Computed values

Task: estimate the DFT (r2SCAN) result for monoclinic ordered AlP0.4As0.6 in Cm, No. 8 (external pressure of 6 GPa).
Answer: volume per atom 21 Å³/atom

Task: estimate the DFT (PBEsol) result for hexagonal GaN (-1.2% [1-100] uniaxial strain).
Answer: volume per atom 11 Å³/atom
Experimentally, unstrained GaN (P63mc) has a volume of 11.52 Å³/atom (diffraction).